HISS predicts that a (10-10) slab of MoN2Zr (space group P31m, no. 157) (15.1 Å thick layer) has a calculated smallest direct gap of 0.220 eV.

HSEsol predicts that a (001) slab of AgCaS3Y (space group P2_1/m, no. 11) (8.8 Å thick layer) has a calculated smallest direct gap of 2.210 eV.

MS0 predicts that a (010) slab of AsBa2GaSn (space group P2_1/m, no. 11) (9.2 Å thick layer) (remark: doubtful: the gap is so narrow that the bands may be crossed or inverted) has a calculated smallest direct gap of 0.145 eV.

HSEsol gives the (010) surface of CdGePAs (space group Cc) (4.1 Å film) a calculated smallest direct gap of 1.668 eV.

HSE predicts that a (11-20) slab of AuLaO (space group R-3m, no. 166) (8.1 Å thick layer) has a calculated smallest direct gap of 1.608 eV.

rVV10 predicts that a sheet of CoAsO4 (space group C2/m) (4 layers) has a calculated smallest direct gap of 1.228 eV.

HSE predicts that AuGaZr (space group F-43m, no. 216) has a calculated smallest direct gap of 1.019 eV.

HSE12 gives the (100) surface of Rb2AgNbS4 (space group Fddd) (5.8 Å film) a calculated smallest direct gap of 1.307 eV.

LDA gives a 2D slab of AgInP2Se6 (space group P-31c, no. 163) (4 layers thick) a calculated smallest direct gap of 0.728 eV.

HSEsol gives a 2D slab of C2CaF6O6S2 (space group R-3, no. 148) (1 ML) a calculated smallest direct gap of 8.608 eV.

TASK predicts that a (100) slab of BiSeY (space group P4/nmm, no. 129) (4.2 Å thick layer) has a calculated smallest direct gap of 1.651 eV.

HSE12s predicts that a (010) slab of Rb2Se4Sn2Sr (space group C2/m, no. 12) (8.4 Å thick layer) has a calculated smallest direct gap of 1.825 eV.

HSE predicts that the (110) surface of MgCdS2 (space group Pmc21) (14.1 Å film) has a calculated smallest direct gap of 3.229 eV.

HSE predicts that a (11-20) slab of F6PbPd (space group R-3m, no. 166) (7.3 Å thick layer) has a calculated smallest direct gap of 3.936 eV.

PBEsol+D3(BJ) gives ordered Cd0.5Zn0.5S0.5Se0.5 (space group Pmn2_1, no. 31) a calculated smallest direct gap of 1.033 eV. As measured, Cd0.5Zn0.5S0.5Se0.5 (wurtzite, P63mc) has a band gap of 2.43 eV (film, 300 K, optical transmission).

SCAN gives AcHO (space group F-43m, no. 216) a calculated smallest direct gap of 4.252 eV.

PBEsol+D3(BJ) predicts that the (11-20) surface of Mg3N2 (space group R-3c) (5.4 Å film) has a calculated smallest direct gap of 0.306 eV. As measured, bulk Mg3N2 (anti-bixbyite, Ia-3) has a band gap of 2.8 eV.

HSE12+SOC predicts that a (010) slab of Ca2CdSb2 (space group Cmc2_1, no. 36) (8.6 Å thick layer) has a calculated smallest direct gap of 1.092 eV.

HSE gives a (11-20) slab of BiGaO6Te (space group P312, no. 149) (5.2 Å thick layer) a calculated smallest direct gap of 3.822 eV. In experiments on bulk BiGaO6Te (P312), the band gap is 3.49 eV (298 K, UV-vis diffuse reflectance).

TASK predicts that a (110) slab of Ba2N3P (space group Cmcm, no. 63) (10.9 Å thick layer) (remark: doubtful: the result may have an error that comes from the set-up or the analysis) has a calculated smallest direct gap of 1.868 eV.

GGA-PBEsol predicts that a film with its surfaces parallel to the (110) planes of FeP4 (thickness t ≈ 9 Å) has a calculated smallest direct gap of 0.638 eV.

TASK predicts that ordered In0.4Ga0.6As0.4Sb0.6 (space group Imm2, no. 44) has a calculated smallest direct gap of 0.344 eV.

MVS gives SrMg2O3 (space group Immm) a calculated smallest direct gap of 4.330 eV.

LDA predicts that ordered Rb0.2Na0.8I (space group C2/m, no. 12) has a calculated smallest direct gap of 3.401 eV.

HSE predicts that a (10-10) slab of Ge2Si (space group P-3m1, no. 164) (H-passivated thin film, t = 10.3 Å) has a calculated smallest direct gap of 1.700 eV.

HSE12s+SOC gives a 2D slab of C6FeN6Sn2 (space group P-3, no. 147) (1 ML) a calculated smallest direct gap of 5.373 eV and a directionally averaged hole effective mass (harmonic mean) of 7.975 m_0.

HSE gives the (11-20) surface of Ca2AuO2Br (space group R-3m) (3.8 Å film) a calculated smallest direct gap of 3.627 eV.

SG4 predicts that a (001) slab of Cl4SrZn (space group I4_1/a, no. 88) (14.3 Å thick layer) has a calculated smallest direct gap of 4.372 eV.

r2SCAN+D3(BJ) gives a 2D slab of BrRhTe (space group P3m1, no. 156) (1 ML) a calculated smallest direct gap of 1.888 eV.

HSE12 predicts that a (010) slab of O3Rh2 (space group Pbcn, no. 60) (7.7 Å thick layer) has a calculated smallest direct gap of 1.406 eV. In experiments on bulk O3Rh2 (III, Pbca), the band gap is 1.2 eV.

GGA-PBEsol predicts that a (11-20) slab of ordered Cd0.2Hg0.4Zn0.4Se (space group R3m, no. 160) (4.2 Å thick layer) has a calculated smallest direct gap of 1.668 eV.

HISS predicts that a (100) slab of stannite CuInS4Zn2 (10.8 Å thick layer) has a calculated smallest direct gap of 2.903 eV.